First-principles data

| crystal | symmetry | theory | calculated band gap [eV] | lab value |
|---|---|---|---|---|
| MoVSr$_{2}$O$_{6}$ | No. 225 | r2SCAN | 0.0 | - |
| Pb3InTe4 | Fm-3m | HSE06 | 0.2 | - |
| BeSi3B21P3 | Pm | HSE06 | 2.0 | - |
| ilmenite-type MgGeO3 | R-3 | HSE06 | 6.0 | MgGeO3 (Pbca): optical gap = 5.68 eV (polycrystal, 295 K, diffuse reflectance) |
| johachidolite AlCaB$_{3}$O$_{7}$ | - | r2SCAN | 5.9 | - |
| Pb$_{3}$Lu | No. 221 | r2SCAN | 0.0 | - |
| Sn$_{2}$CuPt$_{3}$Hf$_{3}$NaSb$_{2}$ | No. 160 | HSE06 | 0.7 | - |
| Mg$_{3}$Te$_{2}$Se$_{2}$ | No. 14 | HSEsol | 2.2 | - |
| Al$_{7}$MgAg$_{9}$Se$_{16}$ | No. 218 | HSE06 | 1.7 | - |
| TiZnCuCsSe$_{4}$ | No. 7 | HSEsol | 2.7 | - |
| PtPdS$_{2}$ | No. 84 | HSE06 | 0.9 | - |
| SnBi$_{2}$S$_{4}$ | No. 166 | HSE06 | 1.1 | SnBi2S4 (hexagonal): band gap = 0.54 eV |